Computed values

We ran HSE on Hf1 Nb1 (space group P21/m) and found that its atomic volume is 20.2 Å3/atom.
When S2 Sn1 Te2 Zr1 (space group P3m1) (uniaxially strained by +1.5% along [11-20], zero transverse strain) is calculated with r²SCAN+D3(BJ), the density of states within about 0.2 eV of the Fermi energy is 0.143 states/eV per atom, the total energy per atom referenced to zero strain is 1.591 meV/atom and the longitudinal stress in uniaxial tension (+) or compression (−) is 1.293 GPa.
We ran rVV10 on HfTi2S4Se2 (space group P-3m1) and found that its elastic modulus C33 is 43.78 GPa, its elastic modulus C44 is 11.27 GPa and its ν_VRH is 0.243.
When BaCuGa3 (space group I4mm) is calculated with PET-OMat-S (machine-learned potential), the atomic volume is 22.0 Å3/atom.
We ran GGA-PBEsol on SrTiF6 (space group R-3m) (-0.75% biaxial strain in the (0001) plane) and found that its static dielectric constant κ is 20.0.
When Co2 Ge4 Mn1 Ru1 Sc2 (space group C222) is calculated with DFT-LDA (remark: not the ground state), the density of states within about 0.2 eV of the Fermi energy is 0.760 states/eV per atom, the near-EF spin polarization is -24.82 % and the largest local spin magnetic moment μ_spin is 0.709 Bohr magnetons.
When Al1 Si2 (space group P4/mmm) is calculated with GGA-PBEsol, the atomic volume is 15.4 Å3/atom.
We ran PBEsol+DMFT on L12 TiCo3 ((110) in-plane biaxial strain of +1.2%) and found that its highest long-lived on-site d-electron moment in the paramagnetic (PM) phase is 0.401 Bohr magnetons, its largest equal-time local magnetic moment of any d shell is 1.616 Bohr magnetons and its effective mass enhancement is 1.721.
We ran HSE on Mo5 Ti3 (space group Amm2) and found that its atomic volume is 15.6 Å3/atom.
When Au4 Nb1 V3 (space group I4/mmm) is calculated with PET-OMat-S (machine-learned potential), the atomic volume is 16.2 Å3/atom.
When Mg2 O4 Si1 (space group I-42d) (at 6 GPa) is calculated with GGA-PBEsol, the lowest optical phonon frequency at Γ (imaginary shown as negative) is 160.9 cm-1, the orientationally averaged electronic relative permittivity εr,∞ is 2.873, the directionally averaged long-wavelength refractive index is 1.695 and the optical birefringence (extraordinary minus ordinary) is -0.023. When Mg2 O4 Si1 (forsterite) at ambient pressure is measured, the refractive index is 1.65 (approximate mean index). When Mg2 O4 Si1 (forsterite, Pnma) at ambient pressure is measured, the size of the birefringence is 0.035 (at 589 nm, gamma minus alpha).
When AsSeBr (space group P3m1) is calculated with rev-vdW-DF2, the enthalpy of formation is -0.41 eV/atom.
We ran PET-MAD-S 1.6 (machine-learned potential) on Cu1 Ge1 Ti1 (space group P-62m) and found that its elastic modulus C44 is 90.91 GPa, its ν_VRH is 0.325, its longitudinal wave velocity of the polycrystalline aggregate is 5.344 km/s, its speed of sound (shear waves, polycrystal) is 2.720 km/s and its ΘD (elastic) is 373.3 K.
When CaPdAlSi2 (space group I-4m2) (+1.2% biaxial strain in the (100) plane) is calculated with GGA-PBEsol (remark: without LO-TO splitting), the ω_max(Γ) is 429 cm-1.
When Li4 Sb2 Sr1 (space group R-3m) (under +1.5% shear between [1-100] and [0001]) is calculated with HSE, the calculated energy band gap is 1.12 eV.
We ran HSEsol on infinite-layer SrCuO2 (space group P4/mmm) (+2.25% uniaxial strain along [100]) and found that its lowest optical phonon frequency at Γ (imaginary shown as negative) is 154.6 cm-1.
We ran MVS on Al2 Ga1 P2 Sb1 (space group Imm2) and found that its mh* (harmonic average over directions) is 0.300 m₀.
We ran r²SCAN on Cs1 In1 O4 Rb1 Tl1 (space group P2/m) and found that its static dielectric constant κ is 13.4.
We ran PET-OMAD-S (machine-learned potential) on In3 La1 Pt1 (space group I4mm) ((001) in-plane biaxial strain of -2%) (remark: without LO-TO splitting) and found that its ω_max(Γ) is 191 cm-1.
We ran HSE on HfTiN2S (space group I4mm) (+0.5% biaxial strain in the (001) plane) and found that its calculated smallest direct gap is 1.710 eV.
We ran r²SCAN on B4 N1 P2 Sb1 (space group P3m1) and found that its density of states within about 0.2 eV of the Fermi energy is 0.109 states/eV per atom.
When Au1 Ni1 Pb2 (space group P-3m1) ((10-10) in-plane biaxial strain of -3.6%) is calculated with vdW-DF2, the density of states within about 0.2 eV of the Fermi energy is 0.608 states/eV per atom, the Fermi-surface average of vF is 6.540 10⁵ m/s and the average in-plane stress (tensile positive) is -2.158 GPa.
We ran r²SCAN on O2 Rb2 Zn1 (space group Ibam) and found that its static dielectric constant κ is 11.5.
We ran DFT-LDA on Ga3 In3 La2 Sc4 (space group I4/mmm) (remark: doubtful: it includes the strain energy of another functional's geometry) and found that its energy relative to the composition-weighted average of LaSc2In3 and LaSc2Ga3 in their P4/mmm forms is 27.68 meV/atom.
When Ac1 K2 Sb1 Se4 (space group P2/m) (at the lattice parameters of K2AcSbTe4) is calculated with GGA-PBEsol (remark: doubtful), the orientationally averaged electronic relative permittivity εr,∞ is 6.980 and the directionally averaged long-wavelength refractive index is 2.642.
We ran r²SCAN on Al2 Ge1 Mn2 Si1 (space group Imma) and found that its enthalpy of formation is -0.25 eV/atom.
We ran r²SCAN on Hf4N2AsTe (space group P-6m2) and found that its density ρ is 12.15 g cm⁻³, its mean nearest-neighbor separation is 2.424 Å, its a-axis lattice constant is 3.452 Å, its lattice constant c is 12.51 Å and its N-site bond length averaged over the 6 nearest neighbours is 2.294 Å.
We ran PET-MAD-S 1.6 (machine-learned potential) on Ge1 Nb1 P1 (space group P4/nmm) and found that its enthalpy of formation is -0.57 eV/atom.
When Zn4Pt2InAl (space group P-6m2) is calculated with HSE, the density of states within about 0.2 eV of the Fermi energy is 0.192 states/eV per atom.
We ran PET-MAD-S 1.6+D3(BJ) (machine-learned potential) on beta-TeO3 ((0001) in-plane biaxial strain of -1%) and found that its atomic volume is 11.3 Å3/atom. Experiment gives unstrained TeO3 (R-3c) a volume of 11.35 Å³/atom (diffraction).
We ran r²SCAN on Ir1 Si1 Y2 (space group Amm2) (uniaxial [001] strain of +2%) (remark: without LO-TO splitting) and found that its ω_max(Γ) is 327 cm-1.
When N4 Nb1 Ti2 Zr1 (space group R3m) is calculated with r²SCAN, the density of states within about 0.2 eV of the Fermi energy is 0.396 states/eV per atom.